{"formula": "In₂Ga₂P₃As", "sg": "No. 9", "xc": "GGA-PBEsol", "formation energy [eV per atom]": -0.26}
{"formula": "Ag2ZnSiSe2Te2", "sg": "C2", "xc": "r²SCAN", "formation energy [eV per atom]": -0.31}
{"formula": "UAg2Si2", "sg": "I4/mmm", "xc": "r²SCAN", "remark": "doubtful: it includes the strain energy of another functional's geometry", "formation energy [eV per atom]": -0.19}
{"formula": "Sb2Al2NAs3", "sg": "P-4m2", "xc": "LAK", "formation energy [eV per atom]": 0.12}
{"formula": "Ni₉Pt", "sg": "No. 187", "case": "ferromagnetically ordered", "xc": "GGA-PBEsol", "formation energy [eV per atom]": 0.07, "expt.": "Pt0.1Ni0.9 (alloy, Fm-3m): formation enthalpy -2.72 kJ/mol (298 K, solid solution, from solid Pt and Ni)"}
{"formula": "HgZnAg₂Pd₄", "sg": "No. 123", "xc": "DFT-LDA", "formation energy [eV per atom]": -0.28}
{"formula": "C₅H₄N₂O₃S₂", "sg": "No. 2", "xc": "HSE06+D3(BJ)", "formation energy [eV per atom]": -0.42}
{"formula": "ZrMgK₂Se₃S", "sg": "No. 12", "case": "C2/m-type order, 44% pairs of dissimilar atoms", "xc": "PET-OMat-S (machine-learned potential)", "formation energy [eV per atom]": -1.35}
{"formula": "Ga₆InN₄Sb₃", "sg": "No. 8", "xc": "PET-OMat-S (machine-learned potential)", "formation energy [eV per atom]": 0.00}
{"formula": "Ca2BiTaO6", "sg": "Amm2", "xc": "r²SCAN", "formation energy [eV per atom]": -2.64}
{"formula": "AuHfB₄", "sg": "No. 191", "xc": "HSE", "formation energy [eV per atom]": -0.08}
{"formula": "ZrLaNO₂", "sg": "No. 51", "xc": "r²SCAN", "formation energy [eV per atom]": -2.98}
{"formula": "Sr₃In₃Ge₂TaO₁₄", "sg": "No. 150", "xc": "DFT-LDA", "remark": "doubtful: it includes the strain energy of another functional's geometry", "formation energy [eV per atom]": -2.56}
{"formula": "SnMn₃Ge₂", "sg": "No. 191", "xc": "GGA-PBEsol", "formation energy [eV per atom]": -0.15}
{"formula": "BeHgMgS₃", "sg": "No. 156", "xc": "DFT-LDA", "formation energy [eV per atom]": -0.88}
{"formula": "AgTi", "sg": "No. 123", "xc": "r2SCAN-L", "formation energy [eV per atom]": 0.16, "expt.": "AgTi (P4/nmm): formation enthalpy -3.199 kJ/mol, or -0.01658 eV/atom (powder, direct synthesis calorimetry)"}
{"formula": "Zn₂Hg₂CdS₅", "sg": "No. 160", "xc": "LAK", "remark": "doubtful: it includes the strain energy of another functional's geometry", "formation energy [eV per atom]": -0.61}
{"formula": "Pb₄S₃Te", "sg": "No. 12", "xc": "r²SCAN", "formation energy [eV per atom]": -0.61}
{"formula": "Bi₂BaO₆", "sg": "No. 162", "xc": "HSE", "remark": "doubtful: it includes the strain energy of another functional's geometry", "formation energy [eV per atom]": -1.32}
{"formula": "TiSn₂HfS₈", "sg": "No. 12", "xc": "HSE", "remark": "doubtful: it includes the strain energy of another functional's geometry", "formation energy [eV per atom]": -0.93}
{"formula": "Ru₂CuAg₂", "sg": "No. 139", "xc": "HSE", "formation energy [eV per atom]": 0.26}
{"formula": "RuMn₃Cr₄", "sg": "No. 47", "xc": "r²SCAN", "formation energy [eV per atom]": 0.42}
{"formula": "MoW₂Si₂", "sg": "No. 127", "xc": "PET-OMat-S (machine-learned potential)", "formation energy [eV per atom]": -0.05}
{"formula": "Ga₂CuIr₂CrTi₂", "sg": "No. 42", "xc": "r²SCAN", "formation energy [eV per atom]": -0.52}